When AlN2Sc (#123) (biaxially strained by +1.2% in the (001) plane) is calculated with PET-MAD-S 1.6+D3(BJ) (machine-learned potential), the average volume per atom is 10.0 Å3/atom.
We ran MACE-MPA-0 (machine-learned potential) on Cu6S3Se (#146) and found that its average volume per atom is 16.1 Å3/atom.
We ran DFT (LDA) on PtTe2 (platinum ditelluride) (#164) and found that its average volume per atom is 24.1 Å3/atom. Experimentally, it has a volume of 24.43 Å³/atom (diffraction).
When Al3BW8 (#89) is calculated with DFT-r2SCAN (remark: without LO-TO splitting), the highest-frequency Γ mode without LO–TO splitting is 578 1/cm.
When Cd2GeSe4 (#121) (biaxially strained by +2.4% in the (001) plane) is calculated with DFT-r2SCAN, the a-axis lattice constant is 6.314 Å, the c is 10.23 Å, the density is 4.997 g/cm^3, the average nearest-neighbour interatomic distance is 2.454 Å, the smallest first-neighbour distance of selenium is 2.367 Å and the longest center-to-vertex distance in the Se coordination polyhedron is 2.669 Å.
We ran DFT-HSE06 on Au4RhSc (#12) and found that its calculated energy band gap is 0.00 eV.
When Pb2NiN2 (I4/mmm) (on the lattice of Ca2NiN2) is calculated with DFT-r2SCAN, the mean density of states in a window of roughly ±0.4 eV centred on EF is 0.758 states/eV per atom and the maximum phonon frequency at Γ (simulation cell) is 497.3 1/cm.
We ran PET-OMAD-S (machine-learned potential) on Ca2Se3Sn (#164) (remark: without LO-TO splitting) and found that its highest-frequency Γ mode without LO–TO splitting is 246 1/cm.
We ran rev-vdW-DF2 on Br6K2RbSc (#146) (remark: doubtful) and found that its direction-averaged hole mass mh (harmonic mean) is 7.808 m₀.
When CdMg2Se4Zn (#8) is calculated with DFT-HSE06, the me* is 0.17 m₀.
We ran AM05 on BaRbSb (#194) and found that its lowest zone-centre optic mode frequency (negative when imaginary) is 54.39 1/cm.
When Ge6O8Si (#216) is calculated with MACE-MPA-0 (machine-learned potential), the polycrystalline P-wave velocity is 4.365 km s⁻¹, the polycrystalline shear wave velocity is 2.292 km s⁻¹ and the elastic-constant Debye temperature TD is 303.0 K.
We ran r²SCAN+D3(BJ)-ATM on AgSSeY (#35) and found that its ε(0) is 16.9.
We ran vdW-DF3-opt1 on C3GePbSi2Sn (#8) and found that its average volume per atom is 15.9 Å3/atom.
We ran SevenNet-0 (machine-learned potential) on La2RuAgC (P4/mmm) and found that its ΔHf is -0.26 eV/atom.
We ran DFT-r2SCAN on B2Cs6OS5 (#6) and found that its average volume per atom is 48.6 Å3/atom.
When scheelite-type SrMoO4 (I41/a) (+0.75% biaxial strain in the (001) plane) is calculated with DFT-r2SCAN, the energy relative to the unstrained structure is 0.730 meV atom⁻¹ and the average in-plane stress (tensile positive) is 1.049 GPa.
When Ti (P6/mmm) (-1.2% uniaxial strain along [1-100]) is calculated with GFN1-xTB (tight binding) (remark: without LO-TO splitting), the highest-frequency Γ mode without LO–TO splitting is 289 1/cm.
We ran DFT (LDA) on Ni2SiTi2 (#71) and found that its mean density of states in a window of roughly ±0.2 eV centred on EF is 1.013 states/eV per atom.
When KLuTe2 (R-3m) (on the lattice of KSmTe2) is calculated with DFT-HSE06, the calculated lowest direct bandgap is 3.117 eV.
We ran DFT-r2SCAN on GeH6K2 (#164) (remark: without LO-TO splitting) and found that its highest-frequency Γ mode without LO–TO splitting is 1710 1/cm.
When CaMgO2 (#166) (biaxially strained by -1.6% in the (0001) plane) is calculated with DFT-r2SCAN, the energy relative to the unstrained structure is 5.690 meV atom⁻¹ and the average in-plane stress (tensile positive) is -5.088 GPa.
When K2Na4Rb2SSe3 (#107) is calculated with DFT-r2SCAN, the ε∞ (isotropic average) is 3.476, the polarization-averaged long-wavelength refractive index is 1.865 and the extraordinary minus ordinary refractive index is -0.002.
We ran DFT-PBEsol on Hf4RhIn (P4/mmm) and found that its intrinsic resistivity at 300 K is 39.5 μΩ cm.